Simulation summary

According to r2SCAN, NiMoP (Pnma) has a calculated bandgap energy of 0.0 eV. As measured, NiMoP (Fe2P type, P-62m) has a band gap of 0 eV (a metal, no gap). At the DD-r2SCANH level, alpha-quartz SiO2 shows a calculated bandgap energy of 10.5 eV. Experimentally, it has a band gap of 9.0 eV (quartz, approximate). According to HSE06, fluorite-type BaBr2 (Fm-3m) has a calculated bandgap energy of 5.8 eV. According to HSE06, NaLi4F5 (R-3m) has a calculated bandgap energy of 10.1 eV. According to HSE06, HgZn(SeCN)4 (I-4) has a calculated bandgap energy of 3.3 eV. According to HSE06, Ga2Rb2SeS3 (Cm) has a calculated bandgap energy of 3.9 eV. According to HSEsol, TaGaO4 (Pbcn) has a calculated bandgap energy of 4.7 eV. In experiments on TaGaO4 (P2/c), the band gap is 4.61 eV (powder, diffuse reflectance). At the r2SCAN+rVV10 level, BiGd3O4I4 (Amm2) shows a calculated bandgap energy of 3.3 eV. According to HSE06, Sn2MgCaBa2 (P-4m2) has a calculated bandgap energy of 0.2 eV. According to HSEsol, NaCsTe (P4/nmm) has a calculated bandgap energy of 2.8 eV. According to PBE, B2 PdHf has a calculated bandgap energy of 0.0 eV. According to HSE06, rhombohedral MoSe2 has a calculated bandgap energy of 1.4 eV. Experimentally, MoSe2 (3-layer polytype, R3m) has an optical gap of 1.4 eV (nanostructure, 2 layers, 4 K, photoluminescence). At the HSE06 level, AgCs (Pm-3m) shows a calculated bandgap energy of 0.0 eV. According to HSE06, SnCsI3 (R-3m) has a calculated bandgap energy of 1.9 eV. At the DD-r2SCANH level, KAlO2 (Fd-3m) shows a calculated bandgap energy of 7.0 eV. According to HSE06, CaRbAs (P4/nmm) has a calculated bandgap energy of 2.0 eV. According to PBE, GaIn3Sc4 (I4/mmm) has a calculated bandgap energy of 0.0 eV. At the PBE level, Ni2LiF5 (P-1) shows a calculated bandgap energy of 1.4 eV. According to PBE, CeB6 (Pm-3m) (spin-restricted) has a calculated bandgap energy of 0.0 eV. According to DD-r2SCANH with spin-orbit coupling, BiLuO4 (I-4m2) has a calculated bandgap energy of 3.2 eV. According to HSE06, TlF3 (Fm-3m) has a calculated bandgap energy of 0.5 eV. According to HSE06, Hg2IBr3 (R-3) has a calculated bandgap energy of 3.0 eV. According to HSE06, HfRb2O2F2 (I4/mmm) has a calculated bandgap energy of 4.7 eV. According to HSE06, Al3TlTe5 (Cmcm) has a calculated bandgap energy of 1.5 eV.